We ran BLYP on CsNaIn2Br4 (space group P2/m) (remark: doubtful: it includes the strain energy of another functional's geometry) and found that its formation energy is -1.3 eV per atom.
Measurements on unstrained BaBiO3 (R-3) find a = 6.179, c = 15.039 Å (diffraction). Measurements on unstrained BaBiO3 (orthorhombic) find a density of 7.88 g/cm³. When rhombohedral barium bismuthate (-1.6% uniaxial strain along [0001]) is calculated with DFT-r2SCAN, the lattice constant a is 6.223 Å, the lattice constant c is 14.72 Å, the density is 7.957 g/cm³, the mean distance to the nearest neighbour is 2.262 Å, the shortest distance from O to its first shell of neighbours is 2.123 Å and the longest distance from O to its first shell of neighbours is 2.295 Å.
We ran optPBE-vdW on Ga2Te3 (space group I41md) (+1.5% biaxial strain in the (001) plane) and found that its volume is 37 Å³ per atom.
When Mg2Sn2Se3Te (space group Cm) (-3% biaxial strain in the (100) plane) is calculated with N12 (remark: doubtful), the mean electronic relative permittivity is 17.64 and the long-wavelength refractive index (mean over directions) is 4.200.